DFT results

According to r²SCAN, Rb2NaNpO4 [P2/m] has a net spin moment of 0.25 μB/atom.
According to r²SCAN+U, La$_2$MnRhO$_6$ [C2/m] has a net spin moment of 0.00 μB/atom. Experiment gives LaRh0.5Mn0.5O3 (perovskite, partially B-site disordered, Pnma) a saturation moment per atom of 0.34 μB (film, 10 K, SQUID magnetometry).
At the r²SCAN level, K$_3$Cd$_2$PdF$_9$ [P$\bar{3}$m1] shows a net spin moment of 0.00 μB/atom.
According to r²SCAN+U, Ba$_3$In$_2$PuO$_9$ [P$\bar{3}$m1] has a net spin moment of 0.00 μB/atom.
At the r²SCAN+rVV10 level, K$_4$Np$_3$VS$_8$ [R$\bar{3}$m] shows a net spin moment of 0.88 μB/atom.
According to r²SCAN, Zr$_2$NiGa$_2$ [C2/m] has a net spin moment of 0.10 μB/atom.
According to r²SCAN, La$_2$FeCo$_3$ [Cm] has a net spin moment of 0.00 μB/atom.
At the r²SCAN level, PuIrH3 [P-1] shows a net spin moment of 1.00 μB/atom.